DFT results

Within revPBE, inyoite (CaB₃O₃(OH)₅·4H₂O) (remark: it relaxed far from the starting structure) is found to have an elastic stiffness constant C33 of 32.6 GPa, an elastic stiffness constant C44 of 9.3 GPa and an elastic stiffness constant C66 of 11.4 GPa.
filled skutterudite Fe₄CeP₁₂ [Im3̄, cubic] was studied in optB86b-vdW, where its elastic stiffness constant C33 equals 361 GPa, its elastic stiffness constant C44 equals 129 GPa and its elastic stiffness constant C66 equals 129 GPa.
Within PBE0, aluminium antimonide [F4̄3m, cubic] is found to have an elastic stiffness constant C33 of 88.1 GPa, an elastic stiffness constant C44 of 42.1 GPa and an elastic stiffness constant C66 of 42.1 GPa. Measurements on it find a C44 of 41.5 GPa (single crystal, 298 K, adiabatic).
Within revTPSS, pyrite iron disulphide is found to have an elastic stiffness constant C33 of 417 GPa, an elastic stiffness constant C44 of 117 GPa and an elastic stiffness constant C66 of 117 GPa. When FeS2 (Pa-3) is measured, the C44 is 109.4 GPa (single crystal, 300 K).
o-Fe₇C₃ [Pnma, orthorhombic] was studied in DFT (LDA), where its elastic stiffness constant C33 equals 483 GPa, its elastic stiffness constant C44 equals 136 GPa and its elastic stiffness constant C66 equals 65.7 GPa.
Within r2SCAN+D3, rock-salt chromium mononitride is found to have an elastic stiffness constant C33 of 630 GPa, an elastic stiffness constant C44 of 161 GPa and an elastic stiffness constant C66 of 161 GPa.
Be₃Al₂Si₆O₁₈ beryl was studied in LAK, where its elastic stiffness constant C33 equals 294 GPa, its elastic stiffness constant C44 equals 67.7 GPa and its elastic stiffness constant C66 equals 92.5 GPa. Experimentally, Be3Al2Si6O18 (P6/mcc) has a C33 of 280 GPa (beryl), a C44 of 66.1 GPa (hexagonal, single crystal, 298 K) and a C66 of 91 GPa (beryl, single crystal, adiabatic).
cubic trihafnium tetranitride [I4̄3d, cubic] was studied in DFT-HSE06, where its elastic stiffness constant C33 equals 420 GPa, its elastic stiffness constant C44 equals 119 GPa and its elastic stiffness constant C66 equals 119 GPa.
Within DFT-HSE06, rock-salt rubidium iodide [Fm3̄m, cubic] is found to have an elastic stiffness constant C33 of 23.2 GPa, an elastic stiffness constant C44 of 3.1 GPa and an elastic stiffness constant C66 of 3.1 GPa. As measured, it has a C44 of 2.79 GPa (NaCl type, single crystal, 298 K).
zirconium dodecaboride [Fm3̄m, cubic] was studied in B3LYP, where its elastic stiffness constant C33 equals 436 GPa, its elastic stiffness constant C44 equals 260 GPa and its elastic stiffness constant C66 equals 260 GPa. As measured, ZrB12 (Fm-3m) has a C44 of 265 GPa (low-temperature measurement).
Within revPBE, orthorhombic cesium lead tribromide is found to have an elastic stiffness constant C33 of 20.1 GPa, an elastic stiffness constant C44 of 5.1 GPa and an elastic stiffness constant C66 of 5.7 GPa.
Within RPBE, TbIG garnet is found to have an elastic stiffness constant C33 of 216 GPa, an elastic stiffness constant C44 of 64.5 GPa and an elastic stiffness constant C66 of 64.5 GPa.